{"formula": "SrGa2H2", "sg": "P-3m1", "xc": "PBEsol", "remark": "doubtful", "ab-plane unscreened plasma frequency [eV]": 1.793, "Drude plasma energy ħω_p along the c axis [eV]": 1.624, "ρ0λ along c [10⁻¹⁶ Ω m²]": 107.7}
{"formula": "WC-type niobium(III) nitride", "sg": "P-6m2", "case": "P = 9 GPa", "xc": "AM05", "remark": "doubtful", "ab-plane unscreened plasma frequency [eV]": 1.861, "Drude plasma energy ħω_p along the c axis [eV]": 1.556, "measured": "NbN (Fm-3m): plasma energy = 10.6 eV (film, ellipsometry), plasma energy = 9.15 eV (film, Drude-Lorentz fit to a published dielectric function)"}